Calculated properties

Crystal; Symmetry; System; Theory; Remark; Result; experiment
ZrY₂O₅; C2/c; -; WC; doubtful: it includes the strain energy of another functional's geometry; ΔEf -3.6 eV per atom; -
GeBr4; P-43m; +1.5% biaxial strain in the (001) plane; LAK; -; calculated minimum direct band gap 3.042 eV; -
HgMg₂S₂Se; P3m1; in the Cd₂HgS₂Se lattice; DFT-PBEsol; -; "mean nearest-neighbor separation 2.551 Å; average Mg-site bond length (4 nearest neighbors) 2.543 Å"; -
TiSnPb₂O₆; R3m; -; PBEsol+U; -; electron effective mass m* 0.37 m0; -
hcp Ni; P6₃/mmc; -; r2SCAN+rVV10; -; "DOS near EF (about ±0.2 eV) 1.514 states/eV per atom; spin polarisation of the electronic states near the Fermi level -81.26 %; GH 93.16 GPa; Young's modulus (Voigt–Reuss–Hill average) 244.9 GPa; maximum spin magnetic moment on a single atom 0.721 Bohr magnetons; total energy with respect to the face-centered cubic phase 42.15 meV atom⁻¹"; "Ni (Fm-3m): ordered moment = 0.62 μB (for Ni, neutron scattering); Ni (fcc, Fm-3m): shear modulus = 76 GPa, Young's modulus = 214 GPa"
SnPbSeTe; P4/mmm; (001)-plane biaxial strain: +3.6%, cell clamped out of plane; PET-OMat-S (machine-learned potential); -; "strain energy 25.89 meV atom⁻¹; average in-plane normal stress (+ tensile, − compressive) 3.259 GPa"; -
HfSiC₂; P3m1; -; DFT-r2SCAN; -; hole conductivity effective mass (directional harmonic mean) 1.062 m0; -
ZrHfN; Cmmm; -2% strain applied along the [010] axis; PET-OMat-S (machine-learned potential); -; mean atomic volume 16 Å3/atom; -